[HSE06@PBE] LaLuO3 (space group P3m1): theoretical minimum direct energy gap = 6.070 eV [measured: LaLuO3 (Pnma): optical gap 5.6 eV (at an unstated temperature, on a single crystal)]
[HSE06@PBE] (11-20)-oriented InGaP2 surface (space group P3m1), 6.0 Å thick film: theoretical minimum direct energy gap = 2.116 eV [measured: bulk InGaP2 (alloy, F-43m): band gap 1.9 eV (295 K)]